Calculated properties

Boltzmann equation in r2SCAN+rVV10 gives 1T-SnSe2 (space group P-3m1) (temperature: 300) an orientation-averaged phonon thermal conductivity at room temperature from r²SCAN Boltzmann transport calculations of 6.99 W m⁻¹ K⁻¹, a r2SCAN BTE phonon thermal conductivity κ$_{ph}$ in the direction of poorest heat conduction at room temperature of 1.53 W m⁻¹ K⁻¹, a r2SCAN+rVV10 anisotropy ratio (max/min) of the lattice thermal conductivity at room temperature of 6.3, a mean relative phonon linewidth at room temperature (dispersion-corrected r2SCAN) of 1.5 % and a relative coherence contribution to the lattice thermal conductivity at room temperature (BTE, r2SCAN) of 1.07 %. In experiments on SnSe2 (P-3m1), the thermal conductivity is 0.9 W/(m K) (single crystal, along c, 300 K, laser flash).
Boltzmann equation in r2SCAN+rVV10 gives Mg$_3$VS$_4$ (space group P4/mmm) (temperature: 300, grain: 20) (remark: without scattering by spins) an orientation-averaged phonon thermal conductivity at room temperature from r²SCAN Boltzmann transport calculations of 16.81 W m⁻¹ K⁻¹, a r2SCAN BTE phonon thermal conductivity κ$_{ph}$ in the direction of poorest heat conduction at room temperature of 11.58 W m⁻¹ K⁻¹, a κ$_L$ anisotropy (max/min) at room temperature from the r²SCAN phonon BTE of 1.68 and a mean phonon thermal conductivity κ$_{ph}$ at room temperature and 20 nm grain size calculated using r2SCAN with van der Waals corrections of 6.5 W m⁻¹ K⁻¹.
Boltzmann equation in r2SCAN predicts that La$_3$Au$_3$BiSb$_3$ (space group R3c) (temperature: 300) has an orientation-averaged phonon thermal conductivity at room temperature from r²SCAN Boltzmann transport calculations of 1.44 W m⁻¹ K⁻¹, a r2SCAN BTE phonon thermal conductivity κ$_{ph}$ in the direction of poorest heat conduction at room temperature of 1.40 W m⁻¹ K⁻¹, a κ$_L$ anisotropy (max/min) at room temperature from the r²SCAN phonon BTE of 1.09, a mean phonon Γ/ω at room temperature (r2SCAN BTE) of 1.62 % and a relative coherence contribution to the lattice thermal conductivity at room temperature (BTE, r2SCAN) of 8.83 %.
Boltzmann equation in r2SCAN gives calcite-type chromium orthoborate (temperature: 300) (remark: without scattering by spins) an orientation-averaged phonon thermal conductivity at room temperature from r²SCAN Boltzmann transport calculations of 48.98 W m⁻¹ K⁻¹, a minimum over directions of the r2SCAN lattice thermal conductivity (LTC) at room temperature of 45.5 W m⁻¹ K⁻¹ and a κ$_L$ anisotropy (max/min) at room temperature from the r²SCAN phonon BTE of 1.12.